In the lab, Rb3TiF7 (P4/mbm) shows a volume of 18.28 Å³/atom (diffraction). We ran DFT-PBE on Rb3TiF7 in #127 and found that its volume per atom is 18.9 A^3/atom.
We ran DFT-r2SCAN on Ti4Ta3VC8 in #12 and found that its d_min(Ta–first shell) is 2.195 Å and its longest Ta–X distance (X = first-shell neighbor) is 2.198 Å.
When ZrCl4 in #13 is calculated with GLLB-SC, the average electron effective mass is 2.79 m_0.
We ran PET-MAD-S 1.6 (machine-learned potential) on Hf2GeSiO8 in Cmm2 and found that its volume per atom is 10.5 A^3/atom.